DFT results

At the OFR2 level, NbRu8 (I4/mmm) shows a volume of 13.9 Å³ per atom.
According to DFT (r2SCAN), YAu3O6 (C2/m) has a mean distance from the Y site to its 6 nearest neighbours of 2.324 Å.
At the DFT-PBEsol level, PtNi4 (I4/m) (+0.8% biaxial strain in the (001) plane) shows a volume of 11.5 Å³ per atom.
At the MACE-MPA-0 (machine-learned potential) level, ScInPbCl6 (P312) shows a volume of 33.9 Å³ per atom.
At the DFT (LDA) level, RbOsBr6 (R-3m) (at 1 GPa) shows a largest spin moment on one atom of 1.325 μB.
According to MEAM (force field), L10 NiFe (P4/mmm) (+1.5% uniaxial strain along [110]) has a volume of 11.5 Å³ per atom. Experiment gives unstrained NiFe (P4/mmm) a volume of 11.49 Å³/atom (diffraction).
According to rev-vdW-DF2, stibnite-type Bi2S3 (+3% biaxial strain in the (100) plane, other dimensions held) has a mean electron mass of 0.41 electron masses. As measured, Bi2S3 (Pnma) has an electron mass of 0.76 m_e (polycrystal, 3.4e+19 carriers per cm³, 295 K).
According to hybrid DFT (HSE06), MgMnH6 (P312) (remark: not the ground state) has a hole mass (harmonic mean over directions) of 0.785 m_e and a largest spin moment on one atom of 3.227 μB.